(10-10) WZ indium phosphide surface, film 7.3 angstroms in thickness / HSE06@PBE / calculated smallest direct gap: 1.743 eV; vs experiment: InP (P63mc): band gap = 1.42 eV (nanostructure, 300 K, photoluminescence)
(0 1 0) monoclinic YScIn₂N₄ surface (Cm, #8), film 6.6 angstroms in thickness / PBE / calculated smallest direct gap: 0.346 eV
(0 0 1) rock-salt aluminum nitride surface, film 6.1 angstroms in thickness / LDA / calculated smallest direct gap: 3.316 eV; vs experiment: AlN (F-43m): smallest direct gap = 5.93 eV (film, spectroscopic ellipsometry)
θ-Al2O3 (C2/m), (100) surface, 5.8 Å film / PBE / calculated smallest direct gap: 4.214 eV; vs experiment: bulk Al2O3 (α, R-3c): band gap = 8.8 eV (direct)
monoclinic ordered Hf₀.₅Zr₀.₅S₂ (P2₁/m, #11), nanosheet, 1-layer / HSE06@PBE / calculated smallest direct gap: 2.119 eV
(0 1 0) monoclinic ordered Al₀.₅Ga₀.₅As surface (Cm, #8), film 9.9 angstroms in thickness / PBE / calculated smallest direct gap: 1.664 eV
N-melilite La₂Si₃N₄O₃ / WC / calculated smallest direct gap: 3.344 eV
hexagonal BN (boron nitride) (P-6m2, #187), nanosheet, 1-layer / HSE06@PBE / calculated smallest direct gap: 6.092 eV; vs experiment: BN (hexagonal layered, P63/mmc): smallest direct gap = 6.36 eV (film, 300 K, photocurrent excitation spectroscopy)